crystal, symmetry, case, theory, remark, theoretical band gap Eg [eV], experimental value
NbSiAs, P4/nmm, "(100) surface, 8.7 Å film", r2SCAN, -, 0.00, "bulk NbSiAs (PbFCl type, P4/nmm): band gap 0 eV (a metal, no gap)"
Ag2Cu, -, "(0001) film, about 13 Å thick ({111} on the underlying cubic axes), with Au for the outermost Ag", WC, -, 0.00, -
BiSbSeTe2, -, two-dimensional structure, HSE06, -, 1.06, -
Ge2SeTe(0 1 0) surface, "Cm, #8", film thickness 4.0 Å, HSE06, -, 1.41, -
Cd2TiSnO6, "R3, #146", -, PBE, -, 2.24, -
FeIn2S4 (iron indium sulfide), "Fd-3m, #227", -, MS2, -, 0.00, "FeIn2S4 (alloy, Fd-3m): band gap 1.45 eV (80 K, optical transmission)"
Sb (antimony), -, "(10-11)-cut slab, approx. thickness 11 Å, As instead of the outermost Sb", PBEsol, doubtful: a label or description may not fit the structure that was computed, 0.00, -
WMoTe2S2, -, two-dimensional structure, PBE, -, 1.23, -